Tl3VS4 (I-43m, #217) | PBE | volume 28.3 Å³ per atom [lab value: volume 26.41 Å³/atom (diffraction)]
alpha-Cd3As2 (I4_1/acd, #142) | r2SCAN | volume 25.9 Å³ per atom [lab value: volume 25.36 Å³/atom (100 K, diffraction)]
Cs2W3O9(TeO3) (P6_3, #173) | r2SCAN+D3 | volume 16.0 Å³ per atom [lab value: volume 16.03 Å³/atom (296 K, diffraction)]
D88 Zr5Si3 | vdW-DF2 | volume 20.3 Å³ per atom [lab value: volume 18.71 Å³/atom (diffraction)]
orthorhombic Cu2CdGeS4 | RPBE | volume 21.2 Å³ per atom [lab value: volume 19.85 Å³/atom (diffraction)]
rock-salt NiO | AM05 | volume 8.7 Å³ per atom [lab value: volume 9.12 Å³/atom (diffraction)]
β-Na2S2 (P6_3/mmc, #194) | revPBE+D3 | volume 20.8 Å³ per atom [lab value: Na2S2 (R-3m): volume 26.23 Å³/atom (diffraction)]
ZnTe (F-43m) | B3LYP | volume 30.5 Å³ per atom [lab value: volume 28.22 Å³/atom (diffraction)]
Nd3Ga3Ge2O10S3 (P-62c, #190) | BEEF-vdW | volume 16.0 Å³ per atom
Pb2MnO4 (P-42_1c, #114) | B3LYP | volume 16.1 Å³ per atom [lab value: volume 14.98 Å³/atom (diffraction)]
witherite (BaCO3) (Pnma) | revPBE+D3 | volume 15.5 Å³ per atom [lab value: volume 15.19 Å³/atom (diffraction)]
K2S (Fm-3m) | AM05 | volume 33.9 Å³ per atom [lab value: volume 33.65 Å³/atom (diffraction)]
RbTi2(PO4)3 (R-3c, #167) | LAK | volume 13.2 Å³ per atom [lab value: volume 12.97 Å³/atom (295 K, diffraction)]
UO2 (Fm-3m) | PBE | volume 13.3 Å³ per atom [lab value: volume 13.63 Å³/atom (diffraction)]
cubic Na2S | r2SCAN+D3 | volume 22.4 Å³ per atom [lab value: volume 23.39 Å³/atom (diffraction)]
Bi2Ge3O9 (P6_3/m, #176) | revTPSS | volume 15.2 Å³ per atom [lab value: volume 14.86 Å³/atom (diffraction)]
Nd2Zr2O7 (Fd-3m, #227) | BLYP | volume 14.6 Å³ per atom [lab value: volume 13.86 Å³/atom (diffraction)]
Eu3Fe5O12 (Ia-3d) | B3LYP | volume 12.5 Å³ per atom [lab value: volume 12.20 Å³/atom (diffraction)]
geversite (PtSb2) | vdW-DF-cx | volume 22.7 Å³ per atom [lab value: volume 22.28 Å³/atom (diffraction)]
ZrGeO4 (I4_1/a, #88) | revPBE+D3 | volume 10.6 Å³ per atom [lab value: volume 10.41 Å³/atom (diffraction)]
tetragonal TlS (I4/mcm, #140) | LDA | volume 24.1 Å³ per atom [lab value: volume 25.76 Å³/atom (diffraction)]
Li3N (P6/mmm) | PBE+D3 | volume 10.3 Å³ per atom [lab value: volume 11.36 Å³/atom (diffraction)]
CsYCdSe3 (Cmcm, #63) | optB86b-vdW | volume 31.0 Å³ per atom [lab value: volume 30.91 Å³/atom (153 K, diffraction)]
NaSmP2S6 (P2_1/c, #14) | rev-vdW-DF2 | volume 21.7 Å³ per atom [lab value: volume 21.80 Å³/atom (diffraction)]